Calculated properties

r2SCAN+rVV10 gives Ac2 Pd2 Pt1 Ra1 (010) (Cmcm) a work function of 1.95 eV. r2SCAN+rVV10 predicts that Ca1 Hf1 Ir2 (Cmcm) has a density of 13.20 g/cm³, an energy above competing phases of 104 meV/atom, a cohesive energy of 6.65 eV/atom and a states at Fermi level of 0.37 per eV per atom. r2SCAN+rVV10 predicts that Bi1 Cu1 K6 O2 (011) (Cmmm) has an ionisation energy by the slab's functional of 2.76 eV and an electron affinity by the slab's functional of 1.71 eV. r2SCAN meta-GGA predicts that Mg7(HPO4)4(PO4)2 (P-1) has an energy of formation of -2.56 eV/atom. r2SCAN+rVV10 gives potassium iodate (KIO<sub>3</sub>) (P2<sub>1</sub>3) a density of 3.73 g/cm³, an energy above competing phases of 27 meV/atom and a cohesive energy of 3.21 eV/atom. As measured, KIO3 (monoclinic) has a density of 3.93 g/cm³ (305 K). r2SCAN+rVV10 gives Pd1 Te1 Y1 (331) (F-43m) a surface energy of 0.67 J/m2. r2SCAN meta-GGA gives Al8 Mo3 (C2/m) a density of 5.10 g/cm³, an energy above competing phases of -22 meV/atom, a cohesive energy of 4.52 eV/atom and a states at Fermi level of 0.04 per eV per atom. When Al8 Mo3 (C2/m) is measured, the density is 5.049 g/cm³ (monoclinic, phase stable above 1403 K, X-ray). DD-r2SCANH with spin-orbit coupling gives indium oxyhydroxide (InO(OH)) (Pmn2<sub>1</sub>) a calculated band gap of 4.72 eV. Experimentally, it has an optical gap of 3.7 eV (at an unstated temperature, by diffuse reflectance, on a powder).